Calculated properties

At the DFT-PBE level, the (001) surface of rock-salt NbC [Fm-3m] (17.9 Å film) shows a work function of 3.67 eV. As measured, NbC (Fm-3m) has a work function of 3.8 eV.
According to DFT-PBEsol, Si5Ge3 [P-43m, no. 215] has a lattice parameter a of 5.527 Å.
At the DFT (LDA) level, MgAl2H8 (magnesium aluminium hydride) [P-3m1, no. 164] shows a mean atomic volume of 11.5 Å^3/atom.
According to HSE06@PBE, vacancy-ordered double perovskite cesium chlorostannate(111) surface (11.9 Å thick film) has an ionization potential (IP) of 7.86 eV.
According to DFT-PBE, AgNbO3 (silver metaniobate) [R-3, no. 148] has a m_e* of 1.73 mₑ.
According to DFT-PBEsol, a (110) slab of NbP (niobium monophosphide) [I4_1md, no. 109] (8.2 Å thick film) has a mean nearest-neighbor separation of 2.461 Å, a geometric slab thickness excluding atomic radii of 7.147 Å and a minimum distance between any two atoms of 2.380 Å.
According to DFT-r2SCAN, neutral platinum on the silicon site (site 4 of 4) in ZrPt3Si4 [Pm, no. 6] (32-atom supercell) has an average outward breathing displacement of the defect's nearest neighbours of 0.074 Å and a maximum host-atom displacement Δr_max of 0.407 Å.
At the DFT-PBEsol level, W6C5(010) surface [C2/m, no. 12] (9.1 Å thick film) shows a work function of 4.78 eV.
According to DFT-HSE06, ZnInAlO4(11-20) surface [R3m, no. 160] (8.2 Å thick film) has a calculated E_gap of 3.16 eV.
At the PBE+D3 level, a 2D slab of InGaSSe [R3m, no. 160] (1-layer slab) shows a cleaving energy of 0.29 J/m2.
According to DFT (LDA), gallium incorporated on the tin sublattice (site 1 of 2) in Sn3N4 (tritin tetranitride) [P31c, no. 159] (on 1 of 12 sublattice sites) (remark: doubtful) has a total spin magnetic moment of the cell of 0.000 μB and a largest on-site spin moment of 0.000 μB.
At the DFT-r2SCAN level, S substituting for P in SrCuP [P63/mmc] (1 in 8) (remark: doubtful) shows a DOS near E_F (about ±0.4 eV) of 0.204 states/eV per atom.
At the DFT-r2SCAN level, a neutral vacancy on the sodium sublattice in NaBiF6 (sodium hexafluorobismuthate) [Fm-3m, no. 225] (32-atom supercell) (remark: doubtful) shows a total spin magnetic moment of the cell of 1 μB.
At the Stillinger-Weber (force field) level, Zn5S2Se2Te [R3m] shows a mean atomic volume of 23.0 Å^3/atom.
At the HSE06@PBE level, LuYO3 [P3m1, no. 156] shows a calculated E_gap of 6.17 eV.
According to HSEsol, a neutral vacancy on the nitrogen sublattice in chalcopyrite-type LiPN2 (32-atom supercell) has a calculated E_LUMO − E_HOMO of 1.362 eV, a total spin magnetic moment of the cell of 1 μB and a largest on-site spin moment of 0.190 μB.
According to HSE06@PBE, Ga2SeS [P-3m1, no. 164] has a calculated direct band gap of 2.009 eV.
According to DFT-PBEsol, TaNbB2(010) surface [Amm2, no. 38] (4.9 Å thick film) has a work function of 4.10 eV.
At the vdW-DF-cx level, Zr2PtNi(010) surface [Amm2, no. 38] (5.1 Å thick film) (remark: doubtful: it includes the strain energy of another functional's geometry) shows an E_surf of 2.31 J/m2.
At the DFT-HSE06 level, a 2D slab of TiS3 (titanium trisulphide) [P2_1/m, no. 11] (3L) (remark: doubtful: the run may have ended in a false, metastable or unconverged electronic or spin state) shows a calculated E_gap of 1.08 eV. Measurements on bulk TiS3 (P21/m) find a band gap of 0.9 eV (77 K, photocurrent spectroscopy).
At the DFT-PBEsol level, Cl substituting for O (next to 2 Ta) in K2TaNbO6 [P4/mmm] (8.33% Cl) (remark: doubtful) shows a total spin magnetic moment of the cell of 0.186 μB and a largest on-site spin moment of 0.026 μB.
At the DFT-PBE level, a neutral vacancy on the oxygen sublattice (site 4 of 4) in BaSrTi2O6 (BST 50/50) [P4mm, no. 99] (relative to the pure elements, supercell of 30 atoms) shows a formation energy of 5.39 eV.
According to DFT-PBEsol, PtNiSi2(100) surface [Pmn2_1, no. 31] (5.2 Å thick film) has a DOS near E_F (about ±0.2 eV) of 0.468 states/eV per atom.
At the r2SCAN+D3(BJ) level, TiCl4 (tetrachlorotitanium) [C2/c, no. 15] shows a formation energy per atom of -1.86 eV per atom.
At the r2SCAN+D3(BJ) level, aluminum incorporated on the silicon sublattice in TiSiO4 (titanium orthosilicate) [P-6m2, no. 187] (on 1 of 6 sublattice sites) shows a largest on-site spin moment of 0.136 μB.
According to DFT-PBEsol, the (11-20) surface of PdTeSe [P3m1] (7.8 Å film) has an E_surf of 0.83 J/m2.
According to DFT (LDA), LiNS3 [R-3c, no. 167] has a crystal density of 2.541 g/cm³, a mean nearest-neighbor separation of 1.823 Å, a lattice parameter a of 5.796 Å, a length of lattice vector c of 15.79 Å and a mean S NN distance of 1.663 Å.
According to DFT-PBE, the (11-20) surface of AlNb2 [P63/mmc] (9.3 Å film) (remark: doubtful: it includes the strain energy of another functional's geometry) has an E_surf of 2.06 J/m2.
At the DFT-PBEsol level, gold incorporated on the lead sublattice (site 1 of 2) in Pb4SnSe5 [C2/m, no. 12] (on 1 of 12 sublattice sites) shows a lattice parameter a of 7.414 Å, a cell length b of 4.275 Å, a length of lattice vector c of 17.50 Å, an average distance from the dopant site to its 6 nearest neighbors of 2.909 Å and a volume change per atom of -1.461 %.
According to SevenNet-0+D3(BJ) (machine-learned potential), a 2D slab of Bi2ScSbSe2Te4 [Pm, no. 6] (1-layer slab) has a formation energy per atom of -0.42 eV per atom.
At the DFT-PBE level, Fe2CoPd [P4/mmm, no. 123] shows a DOS near E_F (about ±0.2 eV) of 0.745 states/eV per atom, an average band velocity magnitude at E_F of 3.317 10⁵ m/s, a spin polarization around the Fermi energy of -61.76 % and a largest on-site spin moment of 2.820 μB.
At the LAK level, a neutral vacancy on the tin sublattice in SnGe3 [Fmm2, no. 42] (supercell size: 32 atoms, chemical potential limit: Sn-rich) (remark: doubtful: it includes the strain energy of another functional's geometry) shows a formation energy of 2.23 eV.